Formula & Symmetry & System & Method & Remark & Result & experiment \\
\hline
delafossite CuGaO$_2$ & R$\bar{3}$m & - & r2SCAN & - & calculated largest spacing between adjacent energy levels near the Fermi level 1.270 eV; calculated energy of the lowest unoccupied state relative to the highest occupied state 1.270 eV & band gap = 2.55 eV (powder, optical absorption) \\
monoclinic VTaO$_4$ & P2/c & neutral vanadium on the Ta site, 24-site supercell & HSE06 & doubtful & calculated largest spacing between adjacent energy levels near the Fermi level 1.272 eV & - \\
NaAg3S2 & Fd-3m & Au substituting for Ag, 1 in 12 & PBEsol & - & calculated largest spacing between adjacent energy levels near the Fermi level 0.952 eV; calculated energy of the lowest unoccupied state relative to the highest occupied state 0.952 eV & - \\
monoclinic Nb$_4$AsP$_3$ & Pc & neutral P on the As site ($\mathrm{P_{As}}$), 32-site supercell & HSE06 & - & calculated largest spacing between adjacent energy levels near the Fermi level 0.321 eV & - \\
CaGeO$_3$ perovskite & Pnma & - & HSE06 & - & calculated largest spacing between adjacent energy levels near the Fermi level 3.915 eV; calculated energy of the lowest unoccupied state relative to the highest occupied state 3.915 eV & - \\
MgZn7O8 & R3m & - & M06 & - & calculated largest spacing between adjacent energy levels near the Fermi level 3.376 eV; calculated energy of the lowest unoccupied state relative to the highest occupied state 3.376 eV & - \\
monoclinic Zn$_7$S$_6$Te & Cm & neutral S vacancy ($\mathrm{V_{S}}$) (site 5 of 6), 42-site supercell & revPBE0 & - & calculated largest spacing between adjacent energy levels near the Fermi level 3.076 eV; calculated energy of the lowest unoccupied state relative to the highest occupied state 3.076 eV & - \\
Ti2Pt2InSb & I-42d & neutral In-on-Ti antisite, 24-atom cell & HLE16 & - & calculated largest spacing between adjacent energy levels near the Fermi level 0.392 eV; calculated energy of the lowest unoccupied state relative to the highest occupied state 0.000 eV & - \\
trigonal Mg$_2$Zn$_4$S$_5$Te & P3 & - & r2SCANh & - & calculated largest spacing between adjacent energy levels near the Fermi level 3.460 eV; calculated energy of the lowest unoccupied state relative to the highest occupied state 3.460 eV & - \\
rhombohedral Al$_5$PAsSb$_3$ & R3m & - & r2SCAN & - & calculated largest spacing between adjacent energy levels near the Fermi level 0.787 eV; calculated energy of the lowest unoccupied state relative to the highest occupied state 0.787 eV & - \\
cubic Rb$_2$PdH$_6$ & Fm$\bar{3}$m & Rb-site Sr ($\mathrm{Sr_{Rb}}$), 1 in every 8 substituted & PBEsol & - & calculated largest spacing between adjacent energy levels near the Fermi level 3.045 eV; calculated energy of the lowest unoccupied state relative to the highest occupied state 0.000 eV & - \\
chalcopyrite CdGeP$_2$ & - & Cd-site Zr ($\mathrm{Zr_{Cd}}$), 1 in every 16 substituted & HSE06 & - & calculated largest spacing between adjacent energy levels near the Fermi level 0.764 eV; calculated energy of the lowest unoccupied state relative to the highest occupied state 0.645 eV; net magnetic moment of the simulation cell (spin only) 2 Bohr magnetons; max. atomic spin moment m$_s$ 0.779 Bohr magnetons & undoped CdGeP2 (I-42d): band gap = 1.8 eV \\
trigonal Sn$_2$Pt$_2$S$_5$Se$_3$ & P3m1 & Pt-site Al ($\mathrm{Al_{Pt}}$) (next to 6 S), 1 in every 6 substituted & HSE06+D3(BJ) & - & calculated largest spacing between adjacent energy levels near the Fermi level 0.601 eV; calculated energy of the lowest unoccupied state relative to the highest occupied state 0.000 eV & - \\
rhombohedral CrMoF$_6$ & R$\bar{3}$ & - & HISS & - & calculated largest spacing between adjacent energy levels near the Fermi level 4.291 eV; calculated energy of the lowest unoccupied state relative to the highest occupied state 4.291 eV; max. atomic spin moment m$_s$ 2.605 Bohr magnetons & - \\
2H-ScCuO$_2$ & - & - & revTPSS & - & calculated largest spacing between adjacent energy levels near the Fermi level 2.380 eV; calculated energy of the lowest unoccupied state relative to the highest occupied state 2.380 eV & ScCuO2 (phase not stated): optical gap = 3.3 eV \\
ScInW2O8 & P-3m1 & Mo substituting for W, 25% Mo & HSE06 & - & calculated largest spacing between adjacent energy levels near the Fermi level 4.509 eV; calculated energy of the lowest unoccupied state relative to the highest occupied state 4.509 eV & - \\